Measurements on BaTe (Fm-3m) find a = 6.986 Å (NaCl type) and a density of 5.13 g/cm³ (298 K). With PBE, we obtain for rock-salt BaTe (space group Fm-3m) a unit-cell parameter a of 7.089 Å, a theoretical density of 4.940 g cm⁻³, a mean NN distance of 3.544 Å, a shortest center-to-vertex distance in the Ba coordination polyhedron of 3.544 Å and a longest Ba bond length in the first coordination shell of 3.544 Å.
Calculations on LaNi2Ge2 (space group I4/mmm) with PBE yield a density of states within about 0.2 eV of the Fermi energy of 0.813 states/eV per atom, an isotropically averaged Drude plasma energy of 4.441 eV, an in-plane Drude plasma frequency of 4.037 eV, an intraband plasma energy for polarisation parallel to the c axis of 5.154 eV, a directionally averaged resistivity–mean free path product of 11.73 10⁻¹⁶ Ω m² and a ρλ figure of merit for basal-plane transport of 13.12 10⁻¹⁶ Ω m².
With PBE, we obtain for Sc3GaO6 (scandium gallium oxide) (space group R3) a theoretical density of 4.367 g cm⁻³, a mean NN distance of 2.024 Å, a unit-cell parameter a of 5.287 Å, a lattice parameter c of 14.16 Å and an average of the 6 shortest interatomic distances from the Sc site of 2.137 Å.
In the lab, WTe2 (Pmn21) shows a band gap of 0.07 eV (nanostructure, 1 layer, micro-focus laser ARPES at 30-40 K). With PBE0@PBE, we obtain for WTe2 (tungsten telluride) (space group R3m) a calculated energy band gap of 1.90 eV.
Experimentally, unstrained AlP (F-43m) has a zone-centre TO phonon of 54.6 meV (300 K). With PBE, we obtain for zinc-blende AlP (space group F-43m) (-1.6% equibiaxial strain in (001)) (remark: without LO-TO splitting) a top zone-centre optical mode of 439 cm⁻¹.
Calculations on K3Co2Cl7 (potassium cobalt chloride) (space group I4/mmm) with PET-OMat-S (machine-learned potential) yield a ΔHf of -1.40 eV atom⁻¹.
With PET-MAD-S 1.6 (machine-learned potential), we obtain for Rh2InGe3 (space group Fmm2) (remark: without LO-TO splitting) a top zone-centre optical mode of 263 cm⁻¹.
Measurements on W0.5Mo0.5S2 (alloy, P63/mmc) find a band gap of 1.4 eV (photoluminescence at ambient conditions). Calculations on ordered W0.5Mo0.5S2 (space group P-6m2) with optB88-vdW yield a calculated energy band gap of 0.89 eV.
Calculations on ordered Sn0.4Ge0.6Se (space group C2/m) with PBEsol yield an atomic volume of 23.4 Å³/atom.
With LDA, we obtain for cubic Laves phase LuAl2 (space group Fd-3m) an atomic volume of 18.2 Å³/atom.
With HSE06@PBE, we obtain for Y2GaAlAs4 (space group Cm) a calculated energy band gap of 1.07 eV.
With PBEsol, we obtain for Cu2ClF (space group P4/mmm) (remark: without LO-TO splitting) a top zone-centre optical mode of 330 cm⁻¹.
Calculations on ZrTa3Si4 (zirconium tantalum silicide) (space group Pm) with revTPSS (remark: doubtful: it includes the strain energy of another functional's geometry) yield a ΔHf of -0.64 eV atom⁻¹.
With r2SCAN, we obtain for HfMoN2 (space group P-3m1) (+2.25% uniaxial strain along [1-100]) a density of states within about 0.2 eV of the Fermi energy of 0.341 states/eV per atom.
With PBEsol, we obtain for ordered GaP0.5Sb0.5 (space group P-4m2) (P-4m2 ordering, 17% unlike pairs) an energy measured from that of the P-4m2 ordering with an unlike-pair fraction of 33% of -3.987 meV atom⁻¹.
With PBEsol+D3(BJ), we obtain for a two-dimensional crystal of Bi2Te3 (bismuth telluride) a calculated minimum direct band gap of 1.259 eV.